First-principles data

compound	symmetry	functional	mean atomic volume [Å3/atom]	experiment
ZnCdTe2	P-4m2, #115	bond-order (force field)	30.6	-
Ca2CdC3N6	C2/m	MACE-MPA-0 (machine-learned potential)	14.6	-
HfZrTiSiO8	P2, #3	DFT-PBEsol	11.9	-
AlB2-type ScB2	-	DFT-r2SCAN	10.1	volume = 10.08 Å³/atom (diffraction)
CoPt2CuAl8	Cmmm, #65	DFT-PBEsol	16.5	-
CoNiGeSi	P4mm, #99	DFT (LDA)	11.6	-
Cd2ZnTe3	P3m1, #156	MACE-MPA-0 (machine-learned potential)	34.4	-
WMoN	I4_1md, #109	MACE-MPA-0 (machine-learned potential)	12.2	-
HfSnS4	Imma, #74	PET-OMat-S+D3(BJ) (machine-learned potential)	22.7	-
GaAl4As4Sb	R3m, #160	DFT-PBE	24.9	-
Al2NP	R3m	DFT-PBEsol	15.0	-
wolframite-type ScTaO4	P2/c, #13	PET-MAD-S 1.6 (machine-learned potential)	11.6	-
MgZnGe2O6	C2/c, #15	DFT-PBEsol	11.1	-
In2GaAlN4	R3m, #160	DFT-PBEsol	13.1	-
LaThW2B8	Amm2, #38	DFT-PBEsol	11.2	-
Pd	-	DFT-PBE	15.4	volume = 14.75 Å³/atom (diffraction)
PtNiAl3	P3m1	SevenNet-0 (machine-learned potential)	15.1	-
FeSi	P63/mmc	DFT-PBE	11.5	-
Sr2ScTaO6	P4/mmm	MACE-MPA-0 (machine-learned potential)	13.7	-
AlIn3P4	P-43m, #215	DFT-PBE	24.9	-
In2Al5AsSbP5	Cm	DFT-PBEsol	23.2	-
alpha-MoO3	Pnma	r2SCAN+rVV10	12.3	volume = 12.69 Å³/atom (diffraction)
In5P3Sb2	R3m, #160	r2SCAN+D4	29.0	-
Pd2GeSi	Pmc2_1, #26	PET-MAD-S 1.6 (machine-learned potential)	15.5	-
BeZnS2	R3m, #160	PET-OMat-S (machine-learned potential)	17.3	-
Fe3NiO4	Pm-3m, #221	DFT-PBE	9.9	-
CoAgCu3	Imm2, #44	PET-OMat-S (machine-learned potential)	12.9	-
HfSc5FeSb2	Amm2	MACE-MPA-0 (machine-learned potential)	21.7	-
TaC	P6_3mc, #186	DFT-PBEsol	13.7	TaC (Fm-3m): volume = 11.04 Å³/atom (diffraction)
hcp Au	P6_3/mmc, #194	revPBE+D3(BJ)	16.9	volume = 17.77 Å³/atom (diffraction)
AlIn5N2As3Sb	P1	DFT-r2SCAN	23.3	-
HfZrO4	I-4m2, #119	DFT-r2SCAN	14.2	-